Computed values

Ag5Ti2 (R-3m, #166) / MACE-MPA-0 (machine-learned potential) (remark: without LO-TO splitting) / highest Γ-point phonon frequency: 256 1/cm
GdBi2O4Cl (P4/mmm), -2% biaxial strain in the (001) plane / MACE-MPA-0 (machine-learned potential) (remark: without LO-TO splitting) / highest Γ-point phonon frequency: 532 1/cm
PdNi2Ta (Pmmn, #59) / PET-OMat-S (machine-learned potential) (remark: without LO-TO splitting) / highest Γ-point phonon frequency: 244 1/cm
ordered Mg0.4Zn0.6S0.8Te0.2 (R3m, #160) / DFT-PBEsol (remark: without LO-TO splitting) / highest Γ-point phonon frequency: 384 1/cm
In4Bi3Ni5 (P3m1, #156) / PET-OMat-S (machine-learned potential) (remark: without LO-TO splitting) / highest Γ-point phonon frequency: 238 1/cm
CrCuRbTe2 (I-4m2, #119) / MACE-MPA-0 (machine-learned potential) (remark: without LO-TO splitting) / highest Γ-point phonon frequency: 195 1/cm
Pt2ZrSc3 (P4/mmm, #123) / MACE-MPA-0 (machine-learned potential) (remark: without LO-TO splitting) / highest Γ-point phonon frequency: 232 1/cm
ordered GeSe0.5Te0.5 (P4/mmm, #123) / PET-OMat-S (machine-learned potential) (remark: without LO-TO splitting) / highest Γ-point phonon frequency: 86 1/cm
HgLiKAs (R3m, #160) / MACE-MPA-0 (machine-learned potential) (remark: without LO-TO splitting) / highest Γ-point phonon frequency: 300 1/cm
OsU2C2 (I4/mmm, #139) / DFT-r2SCAN (remark: doubtful; without LO-TO splitting) / highest Γ-point phonon frequency: 597 1/cm
Co5Pt2Fe2Mn (P4mm, #99) / PET-OMat-S (machine-learned potential) (remark: without LO-TO splitting) / highest Γ-point phonon frequency: 283 1/cm
V3C (Pnma, #62) / PET-OMAD-S (machine-learned potential) (remark: doubtful: it relaxed to a cell whose proportions differ from the given one's by over 8%; without LO-TO splitting) / highest Γ-point phonon frequency: 630 1/cm
ordered Hg0.75Zn0.25Se (Amm2, #38) / DFT-PBEsol (remark: without LO-TO splitting) / highest Γ-point phonon frequency: 189 1/cm
Al2NiB2 (P4/mbm, #127) / SevenNet-0 (machine-learned potential) (remark: without LO-TO splitting) / highest Γ-point phonon frequency: 852 1/cm
Pd5Zn (P4/mmm) / PET-OMAD-S (machine-learned potential) (remark: without LO-TO splitting) / highest Γ-point phonon frequency: 235 1/cm
Cr7Sn (I4/mmm) / SevenNet-0 (machine-learned potential) (remark: doubtful: it relaxed to a cell whose proportions differ from the given one's by over 8%; without LO-TO splitting) / highest Γ-point phonon frequency: 243 1/cm
cubic barium disilicide / PET-OMAD-S (machine-learned potential) (remark: without LO-TO splitting) / highest Γ-point phonon frequency: 360 1/cm [observed: BaSi2 (orthorhombic, Pnma): highest zone-centre phonon = 486 cm⁻¹ (film, Raman microscopy)]
UBi (Pm-3m) / rVV10 (remark: without LO-TO splitting) / highest Γ-point phonon frequency: 91 1/cm
IrRhCoCu (P3m1) / SevenNet-l3i5 (machine-learned potential) (remark: without LO-TO splitting) / highest Γ-point phonon frequency: 344 1/cm
InLi2CuF6 (R3, #146) / SevenNet-0 (machine-learned potential) (remark: without LO-TO splitting) / highest Γ-point phonon frequency: 419 1/cm
CdSn2O2I2 (C2/m, #12) / rVV10 (remark: without LO-TO splitting) / highest Γ-point phonon frequency: 404 1/cm
SnAl7Ir2Ba2 (P2/m, #10) / DFT-PBEsol (remark: without LO-TO splitting) / highest Γ-point phonon frequency: 470 1/cm
CuPt-ordered GaP0.5As0.5, at 1 GPa / GFN1-xTB (tight binding) (remark: without LO-TO splitting) / highest Γ-point phonon frequency: 311 1/cm
Ni2Mo3Nb3 (P4mm, #99) / DFT-HSE06 (remark: without LO-TO splitting) / highest Γ-point phonon frequency: 260 1/cm
Ni3PdSc4 (R-3m, #166) / MACE-MPA-0 (machine-learned potential) (remark: without LO-TO splitting) / highest Γ-point phonon frequency: 221 1/cm
YIn2ScN4 (Pmm2, #25) / DFT-PBEsol (remark: without LO-TO splitting) / highest Γ-point phonon frequency: 602 1/cm
ordered AlP0.25As0.75 (Amm2, #38) / GFN1-xTB (tight binding) (remark: without LO-TO splitting) / highest Γ-point phonon frequency: 392 1/cm
Al3Cu4PtRu2 (P3m1, #156) / MACE-MPA-0 (machine-learned potential) (remark: without LO-TO splitting) / highest Γ-point phonon frequency: 351 1/cm
Nb4HfN5 (C2/m, #12) / PET-OMat-S (machine-learned potential) (remark: without LO-TO splitting) / highest Γ-point phonon frequency: 627 1/cm
ordered AlTe0.5Se0.5 (P-6m2, #187) / r²SCAN+D3(BJ) (remark: without LO-TO splitting) / highest Γ-point phonon frequency: 456 1/cm
Ag4RuSc5 (P4/mmm, #123) / PET-OMat-S (machine-learned potential) (remark: without LO-TO splitting) / highest Γ-point phonon frequency: 287 1/cm
RhAuSe2 (P6_3/mmc, #194) / N12 (remark: without LO-TO splitting) / highest Γ-point phonon frequency: 289 1/cm